Calculated properties

With r2SCAN+U, we obtain for Co₂K₅F₁₂ (space group P1) a V/N of 15.8 A^3/atom.

With DFT (PBE), we obtain for Sc₅Si₃ (space group I4/mcm) a V/N of 19.6 A^3/atom.

Calculations on Li2LaBiI6 (space group P21/m) with r2SCAN meta-GGA yield a V/N of 39.6 A^3/atom.

With DFT (PBE), we obtain for ErRhTe (space group F-43m) a V/N of 22.8 A^3/atom.

With DFT (PBE), we obtain for CuHf (space group P2₁/m) a V/N of 17.2 A^3/atom.

With DFT (PBE), we obtain for HfPdGa (space group P-62c) a V/N of 17.4 A^3/atom. Measurements on it find a volume of 16.99 Å³/atom (293 K, diffraction).

Calculations on MnAs₂O₇ (space group P2₁) with r2SCAN+U yield a V/N of 13.1 A^3/atom.

Calculations on AuMgLi₂ (space group F4̄3m) with r2SCAN meta-GGA yield a V/N of 16.5 A^3/atom.

Calculations on BiHgCs₆F₂ (space group Fm3̄m) with r2SCAN meta-GGA yield a V/N of 42.2 A^3/atom.

Calculations on CaBN (space group Cmcm) with r2SCAN meta-GGA yield a V/N of 12.6 A^3/atom.

With r2SCAN+D4, we obtain for H₄POBr (space group P1) a V/N of 14.6 A^3/atom.

With r2SCAN meta-GGA, we obtain for Ag₂MgLa (space group R3̄m) a V/N of 24.0 A^3/atom.